With PET-OMAD-S (machine-learned potential), we obtain for gamma-zirconium monohydride (remark: without LO-TO splitting) a top optical phonon of 1348 cm-1.
Calculations on rutile TiO2 in P42/mnm with MACE-MPA-0 (machine-learned potential) (remark: without LO-TO splitting) yield a top optical phonon of 761 cm-1. When it is measured, the highest zone-centre phonon is 826 cm⁻¹ (rutile, Raman).
With DFT (PBEsol), we obtain for TaMoN2 in P4/mmm, no. 123 (remark: without LO-TO splitting) a top optical phonon of 481 cm-1.
Calculations on hexagonal zinc telluride in P63mc, no. 186 with DFT (PBEsol) (remark: without LO-TO splitting) yield a top optical phonon of 187 cm-1. In the lab, ZnTe (F-43m) shows a highest zone-centre phonon of 176.8 cm⁻¹ (inelastic neutron scattering at room temperature).
With PET-MAD-S 1.6 (machine-learned potential), we obtain for a 2D form of titanium(IV) selenide (remark: without LO-TO splitting) a top optical phonon of 313 cm-1.
Calculations on SnSi3C4 in Amm2 (-1.6% uniaxial strain along [100]) with DFT (PBEsol) (remark: without LO-TO splitting) yield a top optical phonon of 837 cm-1.
Calculations on barium indium tantalate in P4/mmm, no. 123 with PET-OMat-S (machine-learned potential) (remark: without LO-TO splitting) yield a top optical phonon of 722 cm-1.
Calculations on B2 NiAl in Pm-3m (-1% uniaxial strain along [111]) with DFT-LDA (remark: without LO-TO splitting) yield a top optical phonon of 335 cm-1.